[PBE0@PBE] (100) AsBaCdF surface (P4/nmm), 4.4 Å film: conduction band minimum below the vacuum level = 2.28 eV
[DFT-PBE] Ge3Si3N8 (P-6), neutral Si-on-Ge antisite, 28-atom cell, from the pure elements: defect formation energy = -2.34 eV
[SevenNet-l3i5 (machine-learned potential)] CaNa5P3Sr (I-4m2): E_f = -0.54 eV per atom
[SevenNet-l3i5 (machine-learned potential)] HfSe6VZr (P3m1), two-dimensional structure, 1 layer (remark: doubtful: it includes the strain energy of another functional's geometry): E_f = -0.86 eV per atom
[DFT-PBE] TlBiSeTe (R3m) (remark: doubtful: the gap is so narrow that the bands may be inverted): hole eff. mass (directional harmonic avg.) = 0.115 mₑ
[DFT (LDA)] HfSeTe (P3m1), sheet, 1 layer: work function φ = 5.03 eV
[DFT (LDA)] CdI2-type HfSe2: computed largest E_g near the Fermi energy = 0.366 eV, computed ε(lowest unoccupied) − ε(highest occupied) = 0.366 eV [expt.: band gap = 1.31 eV (20 K, transmittance and thermoreflectance)]
[PBE+D3(BJ)] alpha-Cl2Mg (R-3m), two-dimensional structure, 1 layer: hole eff. mass (directional harmonic avg.) = 0.948 mₑ
[SevenNet-l3i5 (machine-learned potential)] BaSr2Ti3O9 (P4/mmm), neutral Ti vacancy (site 1 of 2), 30-atom cell, from the pure elements (remark: doubtful: the cell's symmetry or starting geometry may have kept it from a lower structure): defect formation energy = 14.53 eV
[DFT-PBE] AlGaO3, slab cut parallel to the (0001) plane, about 9 Å thick, with Sc for the outermost Ga: computed bandgap energy = 2.43 eV
[DFT-PBEsol] AlN6Sc3Y2 (Cm), neutral vacancy on the N sublattice (VN) (next to 1 Sc and 4 Y), 36-atom cell: average outward displacement of the defect's nearest neighbors = 0.054 Å, displacement d_max of the most displaced host atom = 0.152 Å
[DFT-PBEsol] corundum-type In2O3 (R-3c): average volume per atom = 12.8 Å³/atom [expt.: volume = 12.61 Å³/atom (diffraction)]